Relaxed structures from a DFT study of interstitial Na in MoSi2 (P6222)

They can include metastable forms and reference structures, such as a clean host or a free molecule. Learned potentials proposed many of the starting structures, and made any amorphous part.

A periodic cell (Mo24NaSi48, net moment 1 μB), relaxed in DD-RSH-CAM:
73
Lattice="0 -7.9397 -6.5772 0 -7.9397 6.5772 -9.1679 0 -6.5772" pbc="T T T"
Si -7.964 -8.564 -10.921
Si -4.817 -7.89 -9.861
Mo -8.031 -9.916 -8.719
Si -7.998 -7.251 -8.737
Mo -5.804 -5.84 -8.745
Si -7.998 -4.594 -8.731
Si -5.842 -8.982 -8.347
Si -9.154 -14.555 -6.55
Si -6.893 -13.129 -6.607
Si -6.886 -5.242 -6.561
Mo -9.156 -3.936 -6.55
Si -6.859 -2.65 -6.556
Mo -9.156 -11.856 -6.52
Mo -4.569 -11.867 -6.546
Si -6.867 -10.598 -6.494
Si -4.463 -9.212 -6.46
Mo -6.921 -7.935 -6.479
Si -9.152 -6.628 -6.547
Si -4.605 -6.6 -6.521
Si -9.146 -1.285 -6.519
Mo -2.211 -7.958 -6.388
Si -5.894 -14.711 -4.754
Mo -8.062 -13.833 -4.392
Si -3.374 -11.223 -4.36
Si -5.705 -7.26 -4.36
Mo -8.003 -5.929 -4.389
Si -5.746 -4.611 -4.386
Si -1.177 -4.598 -4.363
Si -7.995 -3.295 -4.365
Si -3.424 -3.349 -4.364
Mo -5.731 -2.007 -4.402
Si -5.701 -12.389 -4.315
Si -8.004 -11.229 -4.333
Mo -5.704 -9.884 -4.342
Mo -1.091 -9.916 -4.32
Si -8.053 -8.557 -4.336
Si -3.426 -8.564 -4.307
Si -1.072 -7.28 -4.327
Mo -3.439 -5.923 -4.339
Mo -0.999 -13.793 -2.166
Si -3.404 -12.511 -2.182
Si -1.151 -11.234 -2.158
Mo -8.023 -9.899 -2.17
Mo -3.425 -9.898 -2.162
Si -5.688 -8.562 -2.177
Si -1.084 -8.568 -2.161
Si -3.427 -7.274 -2.196
Si -8.028 -7.244 -2.174
Mo -5.721 -5.933 -2.174
Mo -1.125 -5.926 -2.164
Si -8.023 -4.604 -2.191
Si -3.395 -4.603 -2.156
Si -5.737 -3.399 -2.193
Si -1.155 -3.308 -2.155
Mo -3.447 -2.04 -2.18
Si -5.748 -11.213 -2.132
Na -3.162 -15.06 -1.958
Si -4.488 -6.6 -0.078
Si -2.297 -13.228 0.018
Mo -4.563 -11.882 0.029
Si -2.27 -10.616 0.01
Si -4.6 -9.23 0.012
Si -0.002 -9.223 0.042
Mo -6.874 -7.915 -0.027
Mo -2.268 -7.92 -0.007
Si -2.269 -5.221 0.024
Si -2.241 -2.63 0.037
Si -3.233 -8.748 2.056
Mo -3.438 -5.885 2.139
Mo -1.129 -9.912 2.228
Si -1.128 -4.576 2.217
Si -1.142 -7.232 2.252
Si -1.085 -8.584 4.455
